Computed values

Task: estimate the HSE result for zirconium manganese iron phosphide (ZrMnFeP2) (space group F222).
Answer: density of states within about 0.4 eV of the Fermi level 0.302 states/eV per atom

Q: What does GGA-PBEsol give for A15 V3Ge (space group Pm-3n) (+3.6% shear strain between [001] and [110])?
A: The lowest optical phonon at the zone centre (negative if imaginary) is 136.9 cm⁻¹.

Task: estimate the GGA-PBEsol result for KYLuF7 (space group Amm2).
Answer: volume 16.4 Å³ per atom

Q: What does r²SCAN give for orthorhombic LaInO3 (space group Pnma) (remark: without LO-TO splitting)?
A: The highest zone-center phonon is 611 cm⁻¹.

Task: estimate the r²SCAN result for Ca4PSbBr2 (space group P2/m).
Answer: volume 29.6 Å³ per atom

Task: estimate the r²SCAN result for lithium vanadium fluoride (LiVF6) (space group C2/m) (+2.4% uniaxial strain along [001]) (remark: doubtful: two programs disagree under PBEsol).
Answer: static dielectric constant 7.3

Q: What does GGA-PBEsol give for SnAgBaNaTe4 (space group I-4) (remark: doubtful)?
A: The mean electronic relative permittivity is 10.04 and the long-wavelength refractive index (mean over directions) is 3.169.

Task: estimate the HSE result for the Cr-Co compound CrCo2 (space group Fmmm).
Answer: formation energy 1.09 eV per atom

Task: estimate the r2SCAN+D3(BJ) result for HfNAt (space group Pmmn).
Answer: volume 24.9 Å³ per atom

Q: What does r²SCAN give for the Nb-Ni compound Nb2Ni (space group P63/mmc)?
A: The lowest optical phonon at the zone centre (negative if imaginary) is 51.37 cm⁻¹.

Task: estimate the HSE result for Cd4SSe2Te (space group P2/m).
Answer: lowest optical phonon at the zone centre (negative if imaginary) -74.65 cm⁻¹

Q: What does HSE give for tantalum tungsten oxide (Ta2WO8) (space group Cm)?
A: The volume is 13.8 Å³ per atom.

Task: estimate the r²SCAN result for gallium aluminum phosphide (Ga2AlP3) (space group C2221).
Answer: volume 20.4 Å³ per atom

Q: What does HSE give for α-Ti (space group P63/mmc) (remark: without LO-TO splitting)?
A: The highest zone-center phonon is 176 cm⁻¹.

Q: What does HSE give for Ca3AlN3 (space group P4/mmm)?
A: The volume is 16.3 Å³ per atom.

Q: What does HSE give for Pb2MgN6C6O6 (space group R-3)?
A: The formation energy is -0.81 eV per atom.

Q: What does r²SCAN give for the Ca-Sr-Au compound CaSrAu4 (space group C2/m)?
A: The volume is 24.0 Å³ per atom.

Q: What does HSE give for the V-Al compound V5Al (space group Cmmm) (at 20 GPa)?
A: The density of states within about 0.2 eV of the Fermi level is 0.558 states/eV per atom.

Q: What does r²SCAN give for Hg3STe2 (space group P63mc)?
A: The formation energy is -0.17 eV per atom.

In the lab, unstrained CuInSe2 (I-42d) shows a volume of 24.24 Å³/atom (diffraction).
Task: estimate the GGA-PBEsol result for copper indium diselenide (space group P-4m2) (-1.5% biaxial strain in the (001) plane).
Answer: volume 23.9 Å³ per atom

Task: estimate the MACE-MPA-0 (machine-learned potential) result for LaCuGaAl2 (space group Imm2).
Answer: shear modulus (Hill average) 47.61 GPa, Young's modulus (Hill average) 118.1 GPa, Poisson's ratio (Hill average) 0.240, longitudinal speed of sound in a polycrystal 5.023 km/s, transverse speed of sound in a polycrystal 2.938 km/s and elastic Debye temperature 359.5 K

Task: estimate the vdW-DF-C09 result for silver cadmium zirconium sulfide (Ag2CdZrS4) (space group I-42m).
Answer: volume 23.8 Å³ per atom

Q: What does GW (G0W0 from r2SCAN) give for In2AlN3 (space group I-4m2) (+0.75% biaxial strain in the (001) plane)?
A: The calculated smallest direct gap is 1.414 eV.

Task: estimate the r2SCAN+rVV10 result for CoFI (space group P21/m) (remark: without LO-TO splitting).
Answer: highest zone-center phonon 404 cm⁻¹